MACE-MPA-0 (machine-learned potential) predicts that SrPbO2 (space group P4/mmm, No. 123) has a formation energy of -1.99 eV per atom. PET-OMat-S (machine-learned potential) gives CdCoO3 (space group Pm-3m, No. 221) a mean atomic volume of 10.9 Å3/atom. TPSS gives ZnHfO3 (space group R3c, No. 161) a CBM effective mass of 0.38 m₀. PBE+D3(BJ) predicts that Ga2TeSe (space group P-3m1, No. 164) has an incompressibility of 29 GPa. r2SCAN+SOC predicts that TlInNP (space group R3m, No. 160) (P = 6 GPa) (remark: doubtful) has an average Fermi velocity of 3.518 10⁵ m/s. DFT (r2SCAN) gives MgSnSiO5 (space group Amm2, No. 38) (+2.4% axial strain along [001] at fixed cross-section) an average nearest-neighbor distance of 1.880 angstrom, a shortest Si–neighbor distance in the first coordination shell of 1.696 angstrom and a longest Si bond length in the first coordination shell of 1.947 angstrom. PET-MAD-S 1.6 (machine-learned potential) gives Si6Ge3CSn2 (space group Cm, No. 8) ((001) in-plane biaxial strain of -2.25%) a mean atomic volume of 20.4 Å3/atom. DFT (PBE) gives Sn3As4 (space group P6_3/m, No. 176) a N(E) within ~0.4 eV of EF of 0.308 states/eV per atom. SevenNet-l3i5+D3(BJ) (machine-learned potential) predicts that HfZr3O8 (space group I-42m, No. 121) (P = 6 GPa) has a wavenumber of the lowest-lying optical phonon at the Brillouin zone centre (negative if imaginary) of 92.85 cm^-1. DFT (r2SCAN) predicts that MgCdZn2S4 (space group Amm2) (+2.4% biaxial strain in the (010) plane) has a longest Cd bond length in the first coordination shell of 2.542 angstrom and a strain component in the direction normal to (010) of -1.859 %. DFT (PBE) predicts that W3MoO12 (space group I4mm) (+0.75% biaxial strain in the (100) plane) (remark: doubtful: the gap is so narrow that the bands may be inverted) has a harmonic mean of the directional hole effective masses of 1.663 m₀. SevenNet-l3i5 (machine-learned potential) gives Sn2Si3C4Ge (space group Cm, No. 8) a mean atomic volume of 14.6 Å3/atom. DFT (PBEsol) predicts that RuVO4 (space group Cmmm, No. 65) ((001) in-plane biaxial strain of -1.5%) has an a-axis lattice constant of 6.422 angstrom, a unit-cell edge length b of 6.522 angstrom, a c-axis lattice parameter of 2.795 angstrom, a density of 6.127 g/cm^3, an average nearest-neighbor distance of 1.887 angstrom and a shortest V–neighbor distance in the first coordination shell of 1.869 angstrom. DFT (PBEsol) gives wurtzite gallium monoarsenide (space group P6_3mc, No. 186) (+1.5% uniaxial deformation along [0001]) a mean atomic volume of 23.2 Å3/atom. Experimentally, unstrained GaAs (F-43m) has a volume of 22.59 Å³/atom (diffraction). GFN1-xTB (tight binding) gives anti-rutile dititanium nitride ((001) in-plane biaxial strain of +1%) a mean atomic volume of 12.5 Å3/atom. In experiments on unstrained Ti2N (P42/mnm), the volume is 12.37 Å³/atom (diffraction). optB88-vdW predicts that fcc metallic silver has a N(E) within ~0.2 eV of EF of 0.267 states/eV per atom, an average Fermi velocity of 14.35 10⁵ m/s, a Hill shear modulus of 29.65 GPa, a VRH-averaged elastic modulus E of 81.15 GPa, an elastic constant C11 of 120.8 GPa and an elastic constant C12 of 93.66 GPa. When it is measured, the shear modulus is 30.3 GPa (293 K, isotropic aggregate), the Young's modulus is 75 GPa (fcc), the C11 is 124 GPa (single crystal, 300 K) and the C12 is 97.3 GPa. r2SCANh predicts that Sr2BN2Br (space group R-3m, No. 166) ((0001) in-plane biaxial strain of -3%) has a theoretical min. direct gap of 4.334 eV. DFT (PBE) gives RuCoNi3Al5 (space group Amm2) (-1.5% uniaxial strain along [010]) an a-axis lattice constant of 2.999 angstrom, a unit-cell edge length b of 4.014 angstrom, a c-axis lattice parameter of 20.38 angstrom, a density of 6.374 g/cm^3, an average nearest-neighbor distance of 2.499 angstrom and a shortest Ni–neighbor distance in the first coordination shell of 2.499 angstrom. HSE06@PBE predicts that zinc(II) sulfate (space group I-4, No. 82) has a theoretical min. direct gap of 7.138 eV. DFT (LDA) gives FeAl (space group Pm-3m) (+1% uniaxial strain along [001]) a N(E) within ~0.2 eV of EF of 1.098 states/eV per atom, an average Fermi velocity of 3.181 10⁵ m/s, a spin polarization ratio near the Fermi energy of -65.38 % and a maximum spin magnetic moment on a single atom of 0.692 μB. Experimentally, unstrained FeAl (Pm-3m) has an ordered moment of 0 μB (for Fe). HSE06@PBE gives NaLaSn2O6 (space group I-42m, No. 121) a theoretical energy gap of 3.25 eV. SevenNet-0 (machine-learned potential) gives MnZn3 (space group Pm-3m, No. 221) (remark: not the ground state) a mean atomic volume of 13.8 Å3/atom. Experimentally, it has a volume of 14.38 Å³/atom (diffraction). MACE-MPA-0 (machine-learned potential) predicts that PbTiO2Se (space group P4/mmm, No. 123) has a wavenumber of the lowest-lying optical phonon at the Brillouin zone centre (negative if imaginary) of -358.5 cm^-1. DFT (PBE) predicts that rutile MnF2 (space group P42/mnm) has an aggregate shear-wave velocity VS of 2.666 km/s and a Debye temperature derived from elastic moduli of 375.4 K. As measured, it has a transverse speed of sound of 2.76 km/s (rutile, polycrystal) and a Debye temperature of 392.4 K (rutile, 293 K, from elastic constants, Hill average of single-crystal constants, pulse ultrasonic).